We ran DFT (r2SCAN) on CeZrNi2 in Pmmn and found that its formation energy is -0.3 eV atom⁻¹.
We ran hybrid DFT (HSE06) on orthorhombic ZnBe₂O₃ (zinc beryllium oxide) in No. 36 and found that its computed band gap is 5.1 eV.
When ZnO doped to 10^15 cm⁻³ with lithium, grown at 1300 °C in 10^−0.3 bar of hydrogen with the anion chemical potential a fraction 1 of the way from the anion-poor to the anion-rich limit, and subsequently annealed at 430 °C is calculated with VASP (PBEsol) (remark: hydrogen from H2 or its compound with the anion, whichever gives it the lower chemical potential), the electron chemical potential at 300 K is 0.206 eV, the EA − EV is 0.234 eV, the log₁₀ of the solubility C_sol in cm⁻³ is 21.48 and the supersaturation Δμ is -2.57 eV.
When Pd deposited on Pd(100) at 385 K at a rate of 0.5 ML/s is calculated with PBE hop and exchange barriers with kinetic Monte Carlo, the fraction of atoms exchanged into the seed layer is 0.0 %.
We ran GW (G0W0 from r²SCAN) on monoclinic Na₂Y(CO₃)₂(OH) in No. 15 and found that its computed band gap is 8.5 eV.
When LaScSb in I4/mmm (face: (0 0 1)) is calculated with a learned potential, on slabs that it relaxed and DFT didn't, the ⟨γ⟩_Wulff (MLIP-relaxed slabs, not DFT-relaxed) is 1.09 J m-2, the relative area of the predominant {hkl} family on the equilibrium crystal shape (ECS), from MLIP-optimized slabs without DFT reoptimization is 34 %, the flatness of the Wulff construction from slabs optimized with a machine-learned interatomic potential and not with DFT is 1.24, the elongation of the equilibrium crystal shape from slabs relaxed with a machine-learned potential rather than DFT is 1, the Wulff particle sphericity Ψ (surface slabs relaxed by a machine-learning force field, not DFT) is 0.94 and the relative area of the {001} form in the equilibrium morphology (slabs optimised with a machine-learning force field, not by DFT) is 24 %.
We ran DFT (r2SCAN) on rhombohedral Hf₂NS₂(0001) surface in No. 166 and found that its electron work function is 5.6 eV.
When tetragonal CaNi₄Ga₂ intermetallic in No. 136 (compare: mixture) is calculated with PBEsol against the same mixture, the E(compound) − E(competing-phase mixture) in PBEsol is 47 meV atom⁻¹.
When (2/3 CN + 1/3 P)/3C-SiC(111) (C face, ε = −1%) is calculated with our DFT code (r²SCAN), the ionisation potential is 10.4 eV and the electron affinity is 8.73 eV.
We ran our DFT code (PBEsol) on Si: silicon with 3 B and 1 Ga added, and 3 Si removed, in charge state −1, structure 84acb8 and found that its energy relative to the starting structure is 1.12 eV.
When H|Ge1Si2|H at +1.5% strain with 15×10¹² electrons per cm² is calculated with VASP (PBE, rigid bands), the Stark-induced change in the band gap is 86 meV, the VG is 1.94 V and the capacitive effective thickness is 1.71 nm.
We ran DFT (r2SCAN) on BeCN2 in Pna21 and found that its formation energy is -0.5 eV atom⁻¹.
When hexagonal Re₄₇Sb (rhenium antimonide) in No. 189 (no spin) is calculated with DFT (r2SCAN), the cell volume per atom is 15 Å3/atom.
We ran DFT (r2SCAN) on Heusler ScCu2Ga in Fm-3m and found that its cell volume per atom is 14 Å3/atom. Experiment gives it a volume of 14.59 Å³/atom (diffraction).
When orthorhombic Os₃Mg₈SiH₁₈ in No. 65 is calculated with DFT (r2SCAN), the formation energy is -0.4 eV atom⁻¹.
We ran r²SCAN+rVV10 on LuTcO5 in I-4 and found that its formation energy is -2.2 eV atom⁻¹.
When tetragonal DyCo₄B₄ (dysprosium cobalt boride) in No. 137 is calculated with DFT (r2SCAN), the cell volume per atom is 10 Å3/atom.
We ran DFT (r2SCAN) on anti-post-perovskite V₃PN and found that its cell volume per atom is 11 Å3/atom.
We ran DFT (r2SCAN) on orthorhombic BaCaSi (barium calcium silicide) in No. 62 and found that its crystal density is 3.44 g/cm^3, its decomposition energy (negative if stable) is -39 meV atom⁻¹ and its cohesive energy of the solid is 3.46 eV atom⁻¹.
We ran DFT (r2SCAN) on TiNiGe in Pnma and found that its crystal density is 7.23 g/cm^3, its decomposition energy (negative if stable) is 48 meV atom⁻¹, its cohesive energy of the solid is 5.11 eV atom⁻¹ and its density of states at the Fermi energy is 0.12 per eV per atom. Experimentally, it has a density of 7.11 g/cm³ (NiTiSi type, 293 K, X-ray density, X-ray diffraction).
When rhombohedral LaOF is calculated with DD-r²SCANH with spin-orbit coupling, the DD-r2SCANH minimum direct gap minus fundamental gap is 0.00 eV.
We ran HSE06+D3 on tetragonal In₂GaAs₃ (indium gallium arsenide) in No. 119 and found that its cell volume per atom is 25 Å3/atom.
We ran DFT (r2SCAN) on trigonal Mg₂Ti₃CdC₂ (magnesium titanium cadmium carbide) in No. 156 and found that its net spin moment is 0.0 Bohr magnetons per atom.
When tetragonal Ba₃Rb₆P₄S₁₆ in No. 120 is calculated with r²SCAN+U ΔSCF, scaled to measurement, the predicted lowest 4f → 5d excitation energy of Eu²⁺ is 2.53 eV.